We ran DFT-PBEsol on ScCu2InO4 in C2/m and found that its modulus of rigidity (Hill average) is 38.40 GPa, its E_Hill is 105.5 GPa, its isotropic Poisson ratio (VRH) is 0.374, its polycrystalline longitudinal elastic wave velocity vl is 5.874 km s⁻¹ and its transverse wave speed cT in a polycrystalline solid is 2.637 km s⁻¹. When ordered In0.5Al0.5P in P3m1, No. 156 is calculated with PBE0@PBE, the calculated lowest direct band-gap energy E_dir is 3.059 eV. As measured, In0.5Al0.5P (alloy, F-43m) has a smallest direct gap of 2.61 eV (film, 6e+17 carriers per cm³, p-type cladding layer in laser structure, photoreflectance). When cubic perovskite BaTiO3 (+3% biaxial strain in the (110) plane, other dimensions held) is calculated with DFT-HSE06, the calculated lowest direct band-gap energy E_dir is 2.861 eV. When unstrained BaTiO3 (Pm-3m) is measured, the band gap is 3.41 eV (thermal gap from high-temperature equilibrium conductivity (above 600 C), conductivity minimum vs PO2). We ran DFT-PBEsol on ordered Sr0.5Ca0.5O in Pnma, No. 62 and found that its calculated lowest direct band-gap energy E_dir is 3.088 eV. We ran DFT-PBEsol on Mn3O4 in Fdd2, No. 43 and found that its me* is 1.53 m₀. When delta-WN (+2.4% uniaxial strain along [1-100]) is calculated with DFT (LDA), the atomic volume is 10 Å^3/atom. Experiment gives unstrained WN (P-6m2) a volume of 10.23 Å³/atom (diffraction). We ran DFT (LDA) on ordered In0.4Al0.6As in R3m, No. 160 and found that its cell length a is 4.100 Å, its unit-cell edge length c is 50.31 Å, its mass density is 4.660 g/cm³ and its mean nearest-neighbour distance is 2.483 Å. We ran RPBE on SnGeSi4 in P3m1, No. 156 and found that its atomic volume is 24 Å^3/atom. When a free-standing 2D crystal of ScGe2SbS5 is calculated with DFT-PBE, the cell length a is 3.833 Å, the mean nearest-neighbour distance is 2.646 Å, the distance between the outermost atomic planes is 12.48 Å, the shortest Sc nearest-neighbour distance is 2.495 Å and the longest Sc bond length in the first coordination shell is 2.788 Å. We ran DFT-PBE on SnBeTe2 in R-3m, No. 166 (at 3 GPa) and found that its D(E) averaged from about 0.2 eV below to about 0.2 eV above EF is 0.276 states/eV per atom and its Fermi-surface average of vF is 7.272 10⁵ m/s. When TaV2WCN3 in P3m1, No. 156 is calculated with DFT-PBE, the formation energy from the elements is -0.6 eV atom⁻¹. When ordered Hg0.5Zn0.5S in P3m1, No. 156 is calculated with DFT-HSE06, the calculated band gap is 1.5 eV. We ran DFT-PBEsol on CoNi3O4 in P2/m (+1.5% uniaxial strain along [100]) and found that its net spin moment is 0.1 μ_B/atom. When TiMo2 in I4/mmm is calculated with PW91, the D(E) averaged from about 0.2 eV below to about 0.2 eV above EF is 0.795 states/eV per atom. When MoSeTe in P3m1, No. 156 (P3m1 order with 7% unlike pairs) is calculated with PBE+D2 (remark: doubtful: it includes the strain energy of another functional's geometry), the formation energy from the elements is -0.4 eV atom⁻¹. We ran DFT-PBEsol on Au2CoSn in C2/m, No. 12 (at 0.5 GPa) and found that its net spin moment is 0.4 μ_B/atom. We ran MACE-MPA-0 (machine-learned potential) on LuYCu6 in R-3m and found that its modulus of rigidity (Hill average) is 28.55 GPa, its E_Hill is 76.48 GPa, its stiffness matrix element C11 is 150.3 GPa, its stiffness matrix element C12 is 71.14 GPa, its stiffness matrix element C13 is 53.06 GPa and its stiffness matrix element C33 is 90.60 GPa. We ran DFT-PBE on Cs2O in R-3m, No. 166 (-3% uniaxial strain along [1-100]) and found that its unit-cell edge length c is 22.57 Å, its mass density is 4.027 g/cm³, its mean nearest-neighbour distance is 2.833 Å, its shortest O nearest-neighbour distance is 2.833 Å, its longest O bond length in the first coordination shell is 2.906 Å and its mean ε_trans is 0.879 %. In experiments on unstrained Cs2O (anti-CdCl2 type, R-3m), a = 4.256, c = 18.99 Å (single crystal, single-crystal X-ray diffraction). In experiments on unstrained Cs2O (hexagonal, R-3m), the density is 4.65 g/cm³ (298 K). When MnFe6Co in P4/mmm, No. 123 (-0.5% biaxial strain in the (001) plane) is calculated with DFT-PBE, the net spin moment is 2.0 μ_B/atom. When MgZnGeSe4 in C2/m, No. 12 is calculated with SevenNet-0 (machine-learned potential), the minimum optical phonon frequency ω_min at the Γ point (imaginary modes negative) is -84.30 cm-1. When ZrRuSi4 in Amm2, No. 38 is calculated with DFT-r2SCAN (remark: doubtful: it includes the strain energy of another functional's geometry), the formation energy from the elements is -0.4 eV atom⁻¹. When zinc-blende ZnS in F-43m is calculated with DFT-r2SCAN, the atomic volume is 20 Å^3/atom. Experimentally, it has a volume of 19.09 Å³/atom (diffraction). When Mn5Sb3O14 in P31m is calculated with PBE+U, the maximum site-projected spin moment is 3.920 Bohr magnetons. When CoPtNi2 in C2/m, No. 12 is calculated with EAM (force field), the atomic volume is 12 Å^3/atom. We ran DFT (LDA) on ordered BaZr0.5Ti0.5O3 in P4/mmm, No. 123 (+3% uniaxial strain along [001]) (remark: doubtful) and found that its mh* (harmonic average over directions) is 1.372 m₀. We ran r2SCAN+rVV10 on a free-standing 2D crystal of Bi2ScIn3Sb2Te12 (remark: doubtful) and found that its electron affinity is 5.1 eV. When Ni2Ge in P63/mmc (at 20 GPa) is calculated with DFT-PBE, the relative volume variation is -8.651 %. We ran DFT-r2SCAN on wurtzite MgO in P6_3mc, No. 186 (on the lattice of ZnO) and found that its calculated band gap is 4.4 eV. Experiment gives unstrained MgO (Fm-3m) a band gap of 7.8 eV. We ran DFT-r2SCAN on W4S7Se in P3m1 (-1% uniaxial strain along [11-20]) (remark: doubtful) and found that its me* is 0.57 m₀. When Pb2V2O7 in Fd-3m, No. 227 is calculated with DFT-PBEsol (remark: doubtful: it includes the strain energy of another functional's geometry), the formation energy from the elements is -1.9 eV atom⁻¹. Measurements on Pb2V2O7 (P21/c) find a formation enthalpy of -509.9 kcal/mol, or -2.01 eV/atom (powder, 298.15 K, from the elements, solution calorimetry). When ScGe2TaO6 in Fm-3m is calculated with DFT (LDA), the atomic volume is 12 Å^3/atom. When CuMn2BiTe4 in Cm (+4.5% biaxial strain in the (010) plane, other dimensions held) is calculated with DFT-PBE, the maximum site-projected spin moment is 4.220 Bohr magnetons and the average in-plane stress (σxx + σyy)/2 (tensile > 0) is 3.196 GPa.